orthorhombic ZrTa2MoS8 [Pmm2], neutral S monovacancy (next to 1 Ta and 2 Zr), supercell size: 24 atoms by DFT (r2SCAN) -> total spin magnetic moment of the cell 0.033 μ_B, maximum local spin moment 0.278 μ_B
Cd5HgS3Se3 [P3m1], Al substituting for Cd (site 1 of 5), 1 in 15 by DFT-PBEsol -> calculated highest occupied to lowest unoccupied eigenvalue gap 0.000 eV
tetragonal La2PdAgSb4 [P-4m2], Cd-for-Pd substitution, sublattice concentration 1/4 by PET-OMAD-S (machine-learned potential) -> ΔE_sub 0.67 eV
ilmenite-type ZnTiO3 [R-3] by SOGGA -> calculated maximum gap around the Fermi energy 3.031 eV, calculated highest occupied to lowest unoccupied eigenvalue gap 3.031 eV; vs measured: band gap 3.1 eV
ZrIrCuAl [F-43m], neutral Al-on-Zr antisite, 32-atom cell by DFT (r2SCAN) -> mean outward relaxation of the nearest neighbours around the defect -0.168 Å, maximum host-atom displacement 0.277 Å
monoclinic HfCl2Br2 [P2/c], La-for-Hf substitution, sublattice concentration 1/6 by PET-OMat-S+D3(BJ) (machine-learned potential) -> ΔE_sub -0.27 eV
monoclinic Cd4HgZnTe6 [Cm], neutral Cd monovacancy (site 4 of 4), supercell size: 36 atoms by DFT (r2SCAN) -> mean outward relaxation of the nearest neighbours around the defect -0.221 Å, maximum host-atom displacement 0.306 Å
tetragonal CdZn4Te5 [I-4] by DFT-PBEsol -> ΔH_f -0.39 eV atom⁻¹
β-CaB2H8 [P4_2/m], neutral Li at an interstitial site, supercell size: 44 atoms by DFT-PBEsol -> maximum host-atom displacement 0.663 Å
tetragonal MgAg2GeO4 [I-4], Au-for-Mg substitution, sublattice concentration 1/4 by HISS -> calculated highest occupied to lowest unoccupied eigenvalue gap 1.895 eV, total spin magnetic moment of the cell 1 μ_B, maximum local spin moment 0.429 μ_B
tetragonal CoNi2Cu2Al5 [P4mm] by PBEsol+DMFT -> largest lasting magnetic moment of any d shell in the paramagnetic regime 0.271 μ_B, maximum equal-time d-shell moment 1.309 μ_B
monoclinic Sr2CaI6 [C2/m] by revTPSS (remark: doubtful) -> electron band mass 0.66 m₀
hexagonal BaLaAu4 [P6/mmm], (11-20) surface plane, film 4.8 angstroms in thickness by DFT (r2SCAN) -> E_surf 0.83 J m⁻²
Ag2TlAlS4 [I-4] by DFT (r2SCAN) -> electron band mass 0.17 m₀
orthorhombic HfSn2SiO8 [Immm] by hybrid DFT (HSE06) -> calculated maximum gap around the Fermi energy 4.020 eV, calculated highest occupied to lowest unoccupied eigenvalue gap 4.020 eV
monoclinic Sn3PtS4Se4 [Pm], neutral Sn monovacancy (next to 2 S and 4 Se), 24-atom cell, μ_i = μ_i(pure element) by DFT-PBEsol (remark: doubtful: it includes the strain energy of another functional's geometry) -> formation enthalpy 3.34 eV
tetragonal BeAl2SiN4 [I-42m], Hg-for-Al substitution, sublattice concentration 1/16 by DSH -> calculated maximum gap around the Fermi energy 3.195 eV, total spin magnetic moment of the cell 1 μ_B, maximum local spin moment 0.146 μ_B
monoclinic LiTiSi2O6 [C2/c] by HSE12 -> calculated electronic band gap 3.17 eV
monoclinic ScInCrF6 [C2], neutral F interstitial, supercell size: 27 atoms by DFT (r2SCAN) -> total spin magnetic moment of the cell 11 μ_B, maximum local spin moment 3.277 μ_B
Heusler HfNi2Al [Fm-3m], neutral Al monovacancy, supercell size: 32 atoms by DFT (r2SCAN) -> mean outward relaxation of the nearest neighbours around the defect 0.090 Å, maximum host-atom displacement 0.090 Å
orthorhombic Fe2NiB [Pnma], (010) surface plane, film 9.8 angstroms in thickness by DFT-PBEsol -> average nearest-neighbour interatomic distance 2.024 Å, slab thickness between the outermost nuclei 8.755 Å, minimum atomic pair distance r_min 1.986 Å
tetragonal GaAl2N3 [I-4m2], (100) surface plane, film 7.8 angstroms in thickness by HISS -> calculated E_g (direct) 4.214 eV; vs measured: GaAl2N3 (alloy, P63mc): band gap 4.87 eV (film, optical transmittance and reflectance)
tetragonal Co4Zn [I4/m], (110) surface plane, film 3.9 angstroms in thickness by PBEsol+DMFT -> calculated electronic band gap 0.00 eV
rhombohedral Zr4TiN5 [R-3m] by PBEsol+DMFT -> largest lasting magnetic moment of any d shell in the paramagnetic regime 0.091 μ_B, maximum equal-time d-shell moment 1.410 μ_B
orthorhombic GaAlBSb3 [Imm2] by hybrid DFT (HSE06) -> calculated electronic band gap 0.60 eV
HfPdCuIn [F-43m] by DFT-PBEsol -> cell volume per atom 16.5 Å³/atom
IrIn2 [I4/mcm] by mBEEF -> N(E) within ~0.4 eV of E_F 0.491 states/eV per atom
Ta2NbRu [Fm-3m], (110) surface, 13.5 Å film by r2SCAN+SOC -> E_surf 2.69 J m⁻²
CuC4N2H4Cl2, neutral C-on-N antisite in a sheet, supercell size: 26 atoms by TASK -> calculated maximum gap around the Fermi energy 1.338 eV, calculated highest occupied to lowest unoccupied eigenvalue gap 1.078 eV
tetragonal V2MoRu3 [P4/mmm] by DFT (r2SCAN) -> cell length a 2.905 Å, lattice parameter c 9.828 Å
monoclinic Sc3Zn4Al2 [C2/m], (001) surface plane, film 7.3 angstroms in thickness by PET-OMAD-S (machine-learned potential) -> E_surf 1.33 J m⁻²
orthorhombic PbSn3Se4 [Cmmm], P-for-Se substitution (next to 1 Pb and 5 Sn), sublattice concentration 1/16 by hybrid DFT (HSE06) -> calculated highest occupied to lowest unoccupied eigenvalue gap 0.000 eV